DFT results

crystal, symmetry, case, measured, theory, result
Cd₂HgMgTe₄, Pm, -, -, DFT-PBEsol, incompressibility 40 GPa
AsCu₂S₈Sb, C2, -, -, HSE06+D3(BJ), calculated smallest direct gap 1.757 eV; harmonic mean of the directional hole effective masses 1.071 m_0; isotropic shear modulus μ (Hill approximation) 9.37 GPa; E_Hill 24.52 GPa; Hill-averaged Poisson ratio 0.308
Cs2CdZrO4, I-4, -, -, DFT (r2SCAN), lowest optical-branch frequency at the BZ center (negative for an imaginary mode) 56.20 cm-1
BaGe₂Si₂, P-3m1, -, -, DFT-PBEsol, room-temperature resistivity 19 μΩ cm
BeCd2Te3, P3m1, -1.2% biaxial strain in the (0001) plane, -, DFT (r2SCAN), lowest optical-branch frequency at the BZ center (negative for an imaginary mode) 20.31 cm-1; average electronic part of the relative permittivity 7.376; zero-frequency electronic refractive index (directional average) 2.716
ZnV₂O₆ (zinc metavanadate), Amm2, +1% (001) biaxial strain, -, DFT (r2SCAN), maximum first-shell bond length around vanadium 1.845 Å; relative change in the (001) interplanar spacing -1.024 %
Si2CGe, P63mc, -2.25% biaxial strain in the (0001) plane, -, hybrid DFT (HSE06), electronic DOS in a window of about ±0.2 eV centered on the Fermi energy 0.156 states/eV per atom
BrI₂InPb, Cm, -, -, DFT (r2SCAN), harmonic mean of the directional hole effective masses 0.694 m_0
beta-tellurium(VI) oxide, -, -, "a = 4.9, c = 13.02 Å (powder X-ray diffraction), density = 5.07 g/cm³", DFT (r2SCAN), a 4.936 Å; lattice constant c 13.06 Å; crystal density 6.349 g cm⁻³; average nearest-neighbor distance 1.914 Å; minimum pair distance r_min around Te sites 1.914 Å
FH₄K₅, R-3m, -, -, AM05, harmonic mean of the directional hole effective masses 2.198 m_0; isotropic shear modulus μ (Hill approximation) 11.95 GPa; E_Hill 28.89 GPa; C11 32.22 GPa; C12 8.34 GPa
GePbSi₂Sn₄, Cm, "(001) plane strained biaxially by +3%, remaining dimensions unchanged", -, DFT-PBEsol, electronic DOS in a window of about ±0.2 eV centered on the Fermi energy 0.152 states/eV per atom; total energy per atom referenced to zero strain 17.34 meV/atom; half-trace of the in-plane stress tensor (compression negative) 2.917 GPa
CoTe₅, P2/m, -, -, DFT-PBEsol, volume per atom 27 Å³/atom